First-principles data

SnNa$_{2}$TeO$_{6}$ [P2$_{1}$/c, #14] / the RPA on the volume (on PBEsol's orbitals) / RPA equilibrium volume: 11.39 Å³ per atom [experiment: volume 11.35 Å³/atom (diffraction)]
Zn$_{2}$SeS [P$\bar{4}$m2, #115] / the RPA on the volume (on PBEsol's orbitals) / RPA equilibrium volume: 21.21 Å³ per atom
V$_{2}$CuNaO$_{6}$ [R3, #146] / the RPA on the volume (on PBEsol's orbitals) / RPA equilibrium volume: 10.70 Å³ per atom
TiLi$_{2}$F$_{6}$ [P$\bar{3}$1m, #162] / the RPA on the volume (on PBEsol's orbitals) / RPA equilibrium volume: 10.14 Å³ per atom [experiment: TiLi2F6 (P42/mnm): volume 10.64 Å³/atom (diffraction)]
cubic Li$_{3}$Sb / the RPA on the volume (on PBEsol's orbitals) / RPA equilibrium volume: 17.10 Å³ per atom [experiment: volume 17.64 Å³/atom (diffraction)]
Fr2TeAt6 [Fm-3m] / the RPA on the volume (on PBEsol's orbitals) / RPA equilibrium volume: 47.49 Å³ per atom
Na$_{2}$N$_{3}$F [C2/m, #12] / the RPA on the volume (on PBEsol's orbitals) / RPA equilibrium volume: 13.10 Å³ per atom
Fr4HgSb2 [R-3m] / the RPA on the volume (on PBEsol's orbitals) / RPA equilibrium volume: 54.91 Å³ per atom